crystal; symmetry; theory; volume [Å³ per atom]; experimental value
CuPtF6; #2; DFT (PBE); 13.2; volume = 12.28 Å³/atom (diffraction)
Cs2Ni3Se4; #69; DFT (r2SCAN); 27.2; -
HfZrSiO6; C2/c; DFT (PBE); 12.1; -
SrGaGeH; #156; DFT (PBE); 19.6; -